First-principles data

[LDA] Hg3Cd3S2Se4 (P3m1), neutral mercury monovacancy (site 1 of 3), 36-atom supercell, elemental reference states (remark: doubtful: it includes the strain energy of another functional's geometry): defect formation enthalpy ΔHf = 2.87 eV
[rSCAN] ZnSnI6, sheet: E_vac − E_VBM = 6.44 eV
[r²SCAN] Mo2Ta2CN(100) slab (I-4m2), 4.3 Å slab: workfunction = 4.03 eV
[LDA] ordered Sb2Te1.5Se1.5(010) slab (Cm), 8.3 Å slab: calculated VBM–CBM gap = 0.69 eV [experimental value: bulk Sb2Te1.5Se1.5 (alloy): optical gap = 0.09 eV (optical properties)]
[LDA] CsI3(001) slab (Pnma), 15.1 Å slab: E_vac − E_VBM = 6.14 eV
[r²SCAN] InAl5N6(010) slab (C2/m), 4.4 Å slab: calculated VBM–CBM gap = 0.00 eV
[LDA] PdPtSe2S2(010) slab (P2_1/c), 5.6 Å slab: mean NN distance = 2.263 Å, film thickness measured between the outermost atomic centers = 3.985 Å, shortest nearest-neighbor distance = 2.142 Å
[HSE03] SnGe4SeTe4(11-20) slab (R3m), 8.4 Å slab: E_vac − E_VBM = 5.01 eV
[GGA-PBEsol] ordered Ge0.25Si0.75 (Pmc2_1): ΔEf = 0.02 eV atom⁻¹
[PBE0@PBE] Ga2In2Al4Te3Se5 (Pm): calculated VBM–CBM gap = 2.18 eV
[r²SCAN] BaNCSCl(010) slab (P2_1/m), 6.9 Å slab: E_vac − E_CBM = 1.34 eV
[SevenNet-0 (machine-learned potential)] Fe2BaPAs (I4mm): bulk modulus B0 = 65 GPa
[r²SCAN] TiAs(11-20) slab (P6_3/mmc), 5.4 Å slab (remark: doubtful: it includes the strain energy of another functional's geometry): surface energy per unit area = 1.51 J m-2
[PET-MAD-S 1.6 (machine-learned potential)] ZrHf3Si4C8 (Cm): speed of sound (shear waves, polycrystal) = 2.936 km/s, ΘD (elastic) = 421.2 K
[WC] B2 AlNi (Pm-3m): density of states N(E) averaged over approximately EF ± 0.4 eV = 0.425 states/eV per atom
[LAK] SnSi4C5 (P3m1), neutral Si vacancy (site 3 of 4), 30-atom cell, from the pure elements (remark: doubtful: it includes the strain energy of another functional's geometry): defect formation enthalpy ΔHf = 7.28 eV
[GGA-PBE] ordered Mg0.25Zn0.75O (P3m1), neutral interstitial lithium, supercell of 32 atoms: maximum host-atom displacement = 0.137 Å
[HSE06@PBE] MgO, (110) film, about 12 Å thick, with Zn for the outermost Mg: E_vac − E_VBM = 7.14 eV
[vdW-DF] 6R-TaS2 (R3m), neutral sulfur monovacancy (site 2 of 4), supercell of 24 atoms: density of states N(E) averaged over approximately EF ± 0.4 eV = 0.419 states/eV per atom
[HSE] rucklidgeite (PbBi2Te4) (R-3m), sheet, 1 layer: E_vac − E_CBM = 4.29 eV
[GGA-PBEsol] YScN2(110) slab (P4/mmm), 7.0 Å slab: E_vac − E_CBM = 3.13 eV
[rev-vdW-DF2] IrCoCl6 (C2): calculated VBM–CBM gap = 0.76 eV
[GGA-PBE] ordered InP0.5Sb0.5(11-20) slab (R3m), 4.4 Å slab: E_vac − E_VBM = 5.07 eV
[r²SCAN] TiTaGe2Si2 (C2): ΔEf = -0.36 eV atom⁻¹
[r²SCAN] LiSbO3 (R-3): ΔEf = -1.82 eV atom⁻¹
[PET-OMat-S (machine-learned potential)] tetragonal Fe2BaAs2(101) slab (I4/mmm), 11.4 Å slab: surface energy per unit area = 0.82 J m-2
[PBE+D3(BJ)] PbSnSr6O2 (Fm-3m): calculated VBM–CBM gap = 0.00 eV
[LAK] Ge2Sb2Te5(010) slab (Cm), 9.0 Å slab: workfunction = 4.53 eV [experimental value: Ge2Sb2Te5 (metastable rock salt, Fm-3m): work function = 5.1 eV (film, (111) face, laser photoemission)]
[r²SCAN] Ba4SiGe3O12 (P1) (remark: doubtful: it includes the strain energy of another functional's geometry): enthalpy of mixing ΔH_mix from the P212121 end members BaGeO3 and BaSiO3 = 2.418 meV per atom
[mBJ] Ge3Si3N8 (Pm), neutral Ge vacancy (site 2 of 3), 28-atom cell: net magnetic moment of the simulation cell (spin only) = 4 Bohr magnetons, largest local magnetic moment (spin contribution) = 0.643 Bohr magnetons
[r²SCAN+rVV10] rh-In2O3(0001) slab, 12.3 Å slab: E_vac − E_CBM = 4.88 eV [experimental value: In2O3 (Ia-3): electron affinity = 4.5 eV]
[GGA-PBEsol] CoMnF4(100) slab (Cmmm), 10.1 Å slab (remark: not the ground state): surface energy per unit area = 0.47 J m-2